| crystal | space group | theory | result | lab value |
|---|---|---|---|---|
| B2 ScAl | Pm-3m, No. 221 | SCAN | D(E) averaged from about 0.4 eV below to about 0.4 eV above E_F 0.448 states/eV per atom | - |
| hexagonal Na3Sb | - | PET-OMAD-S (machine-learned potential) | volume 28.9 A^3/atom | volume 29.48 Å³/atom (diffraction) |